NaAlS2 [C2/c] was studied in MS2, where its theoretical bandgap equals 4.1 eV.

Within MS1, Pb3MoO6 [R-3] (on the lattice of Ca3MoO6) is found to have a theoretical bandgap of 1.3 eV.

Within DD-RSH-CAM, rhombohedral LuAlB<sub>2</sub>O<sub>6</sub> [R-3] is found to have a theoretical bandgap of 10.0 eV.

Within GLLB-SC, NbRuSb half-Heusler (-1.2% biaxial strain parallel to (001)) is found to have a theoretical bandgap of 0.8 eV.

orthorhombic Ti<sub>4</sub>PSb<sub>3</sub> [Cmmm] was studied in HSE06, where its theoretical bandgap equals 0.0 eV.

tetragonal Ba<sub>3</sub>Lu<sub>2</sub>O<sub>6</sub> [I4/mmm] was studied in HSE06, where its theoretical bandgap equals 3.9 eV.

Within HSE06, Y7InO12 [Pm] is found to have a theoretical bandgap of 4.0 eV.

Within HSE06, monoclinic Pt<sub>4</sub>Al<sub>3</sub>Ge [Pm] (remark: doubtful: it relaxed to a cell whose proportions differ from the given one's by over 8%) is found to have a theoretical bandgap of 0.0 eV.

orthorhombic WNb<sub>2</sub>C<sub>3</sub> [Amm2] (same cell size and shape as WMo<sub>2</sub>C<sub>3</sub>) was studied in HSE12s, where its theoretical bandgap equals 0.0 eV.

Within r²SCANh, Zr2SiGeO8 [I-4m2] (+1% biaxial strain in the (110) plane) is found to have a theoretical bandgap of 6.1 eV.

tetragonal HfNi<sub>6</sub>Sb [P4/mmm] was studied in HSE06, where its theoretical bandgap equals 0.0 eV.

tetragonal Li<sub>2</sub>InGaSe<sub>4</sub> [I-4] (under 1.5 GPa pressure) was studied in HSE06, where its theoretical bandgap equals 3.0 eV.

Within HSE06, GaNbO4 [P2/c] is found to have a theoretical bandgap of 4.7 eV.

Within r²SCAN+rVV10+SOC, C49 hafnium disilicide is found to have a theoretical bandgap of 0.0 eV. As measured, it has a band gap of 0 eV (metallic, no gap).

Within PBEsol+DMFT, cubic CoAlSi [F-43m] is found to have a theoretical bandgap of 0.0 eV.

Within r²SCAN, InSc2Hf [P4/mmm] is found to have a theoretical bandgap of 0.0 eV.

matlockite (PbFCl) [P4/nmm] was studied in RS-DDH, where its theoretical bandgap equals 5.1 eV. In experiments on PbFCl (P4/nmm), the optical gap is 4.59 eV (single crystal, transmission edge).

yuanjiangite (AuSn) (-1.2% biaxial strain parallel to (0001)) was studied in TASK, where its theoretical bandgap equals 0.0 eV. Measurements on unstrained AuSn (B8_1, P63/mmc) find a band gap of 0 eV (a metal, no gap).

Within HSE06, white tin (tin) (-1.2% biaxial strain parallel to (100)) is found to have a theoretical bandgap of 0.0 eV. As measured, unstrained Sn (I41/amd) has a band gap of 0 eV (a metal, no gap).

rhombohedral GaAl<sub>3</sub>N<sub>4</sub> [R3m] (-1% biaxial strain parallel to (0001)) was studied in HSE06, where its theoretical bandgap equals 4.1 eV. When Al0.75Ga0.25N (alloy, wurtzite, P63mc) is measured, the band gap is 5.25 eV (film, 300 K, deep-UV photoluminescence).

Within PBEsol, tetragonal CuIn<sub>2</sub>AsSe<sub>2</sub> [I-4m2] (+3% biaxial strain parallel to (001)) is found to have a theoretical bandgap of 0.0 eV.

Within HSE06, hexagonal RbAlSi [P-6m2] is found to have a theoretical bandgap of 0.8 eV.

Within HSE06, trigonal SnGeSi<sub>4</sub> [P3m1] (under 1 GPa pressure) is found to have a theoretical bandgap of 0.7 eV.

Within HISS, rhombohedral SrNiSi<sub>2</sub> [R-3m] is found to have a theoretical bandgap of 0.0 eV.